Simulation summary

| formula | symmetry | case | functional | result | observed |
|---|---|---|---|---|---|
| pyrochlore lutetium titanate | Fd$\bar{3}$m | at p = 6 GPa | r²SCAN | lattice constant a 9.910 Å; density 7.612 g/cm³; mean distance to the nearest neighbour 1.992 Å; shortest distance from O to its first shell of neighbours 1.935 Å; longest distance from O to its first shell of neighbours 2.146 Å; change in volume -2.657 % | Lu2Ti2O7 (Fd-3m) at ambient pressure: density 7290 kg/m³; Lu2Ti2O7 (cubic pyrochlore, Fd-3m) at ambient pressure: a = 10.019 Å |
| Zr$_2$CrN | R$\bar{3}$m | - | r²SCAN | lattice constant a 3.226 Å; lattice constant c 22.39 Å; density 6.135 g/cm³; mean distance to the nearest neighbour 2.467 Å | - |
| CaZr$_2$Ir$_2$ | Fmmm | - | r²SCAN | lattice constant a 6.380 Å; lattice constant b 6.381 Å; lattice constant c 11.01 Å; density 8.992 g/cm³; mean distance to the nearest neighbour 2.790 Å; mean distance from Zr to its 4 nearest neighbours 2.694 Å | - |
| Ti$_3$Ta$_3$Al$_2$C$_4$ | P$\bar{3}$m1 | - | r²SCAN | lattice constant a 3.082 Å; lattice constant c 18.90 Å; density 8.422 g/cm³; mean distance to the nearest neighbour 2.264 Å | - |
| Sn$_2$AsTe | R$\bar{3}$m | - | GGA-PBEsol | lattice constant a 4.199 Å; lattice constant c 21.04 Å; density 6.821 g/cm³; mean distance to the nearest neighbour 2.938 Å | - |
| TaPt | Pmma | - | r²SCAN | lattice constant a 4.642 Å; lattice constant b 2.787 Å; lattice constant c 5.003 Å; density 19.29 g/cm³; mean distance to the nearest neighbour 2.787 Å; mean distance from Ta to its 12 nearest neighbours 2.843 Å | - |
| ordered In$_{0.75}$Ga$_{0.25}$N | I$\bar{4}$2m | +1% isotropic strain within the (001) plane | r²SCAN | lattice constant a 4.932 Å; lattice constant c 9.592 Å; density 6.693 g/cm³; mean distance to the nearest neighbour 2.046 Å; shortest distance from In to its first shell of neighbours 2.162 Å; longest distance from In to its first shell of neighbours 2.181 Å | - |
| scheelite-type scandium vanadate | - | -1.5% isotropic strain within the (001) plane | r²SCAN | lattice constant a 4.779 Å; lattice constant c 10.78 Å; density 4.315 g/cm³; mean distance to the nearest neighbour 1.792 Å; shortest distance from V to its first shell of neighbours 1.720 Å; longest distance from V to its first shell of neighbours 1.720 Å | unstrained ScVO4 (I41/amd): density 3600 kg/m³ |
| AGSe (AgGaSe$_2$) | P$\bar{4}$m2 | - | r²SCAN | lattice constant a 3.954 Å; lattice constant c 6.354 Å; density 5.610 g/cm³; mean distance to the nearest neighbour 2.488 Å | AgGaSe2 (chalcopyrite, I-42d): density 5.84 g/cm³ (X-ray) |
| ordered MoS$_{0.25}$Te$_{1.75}$ | P3m1 | -1% uniaxial deformation along [0001] | r²SCAN+rVV10 | lattice constant a 3.497 Å; lattice constant c 27.62 Å; density 7.431 g/cm³; mean distance to the nearest neighbour 2.671 Å; shortest distance from S to its first shell of neighbours 2.467 Å; longest distance from S to its first shell of neighbours 2.467 Å | - |
| A15 Nb$_3$Rh | - | - | r²SCAN | lattice constant a 5.148 Å; density 9.291 g/cm³; mean distance to the nearest neighbour 2.650 Å | a = 5.132 Å (W3O type (cP8), polycrystal, X-ray diffraction) |
| zirconium carbosulfide MAX phase | - | - | r²SCAN | lattice constant a 3.427 Å; lattice constant c 12.20 Å; density 6.063 g/cm³; mean distance to the nearest neighbour 2.418 Å; shortest distance from Zr to its first shell of neighbours 2.326 Å; longest distance from Zr to its first shell of neighbours 2.326 Å | a = 3.39, c = 12.1 Å (hexagonal), density 6.2 g/cm³ (theoretical density from lattice parameters) |
| trititanium aluminide (Ti$_3$Al) | P6$_3$/mmc | - | r²SCAN | lattice constant a 5.747 Å; lattice constant c 4.631 Å; density 4.277 g/cm³; mean distance to the nearest neighbour 2.817 Å; mean distance from Al to its 12 nearest neighbours 2.851 Å | a = 5.775, c = 4.655 Å, density 4.2 g/cm³ |
| Ta$_5$W$_3$ | Cmmm | - | r²SCAN | lattice constant a 6.493 Å; lattice constant b 9.164 Å; lattice constant c 4.596 Å; density 17.69 g/cm³; mean distance to the nearest neighbour 2.804 Å | - |
| wurtzite magnesium telluride | P6$_3$mc | +1.5% isotropic strain within the (0001) plane | r²SCAN | lattice constant a 4.641 Å; lattice constant c 7.360 Å; density 3.674 g/cm³; mean distance to the nearest neighbour 2.807 Å; shortest distance from Te to its first shell of neighbours 2.807 Å; longest distance from Te to its first shell of neighbours 2.818 Å | unstrained MgTe (hexagonal, P63mc): density 3.86 g/cm³; unstrained MgTe (wurtzite, P63mc): a = 4.53, c = 7.34 Å |
| CsHS | P21/m | - | r²SCAN | lattice constant a 4.894 Å; lattice constant b 5.379 Å; lattice constant c 7.263 Å; density 2.951 g/cm³; mean distance to the nearest neighbour 1.970 Å; β of the conventional cell 102.3 ° | - |